trigonal Cd5PbS5Se (space group P3m1, trigonal), P = 0.5 GPa / DFT-PBE / average volume per atom 27.8 A^3/atom
Pb3Ti2S7 (space group I4/mmm), on the lattice of Pb3Zr2S7 / DFT-PBEsol / average distance from each atom to its closest neighbor 2.589 Å / ⟨d⟩ from the Ti site to its 6 NNs 2.446 Å
antifluorite diberyllium carbide / DFT-HSE06 / calculated band gap 1.91 eV
monoclinic In5GaP6 (space group Pm, monoclinic) / DFT (LDA) / formation energy per atom -0.24 eV per atom
HfNbCN (space group R3m) / DFT-PBEsol / average volume per atom 11.2 A^3/atom
rhombohedral elemental antimony (space group R-3m, rhombohedral), P = 3 GPa / DFT-PBEsol / lowest zone-center optical phonon frequency (negative if imaginary) 75.45 cm-1
monoclinic Li4CoO3 (space group Cc, monoclinic) / PBE+U / average volume per atom 10.1 A^3/atom
orthorhombic Nb2MoVO8 (space group Cmm2, orthorhombic) / PET-OMat-S (machine-learned potential) (remark: not the ground state; doubtful: it relaxed to a cell whose proportions differ from the given one's by over 8%) / average volume per atom 12.1 A^3/atom
V2MnNi (space group P4/mmm) / SevenNet-l3i5 (machine-learned potential) / average volume per atom 12.4 A^3/atom
L12 Ni3Au / revPBE / calculated band gap 0.00 eV
monoclinic Pb2SeTe (space group P2_1/m, monoclinic) / DFT-HSE06 / calculated band gap 0.99 eV [experimental value: PbSe0.5Te0.5 (alloy, Fm-3m): band gap = 0.3 eV (300 K, optical gap)]
monoclinic MnFePt2Ni4 (space group C2/m, monoclinic), uniaxial [001] strain of +1.5% / DFT-PBE / average volume per atom 12.8 A^3/atom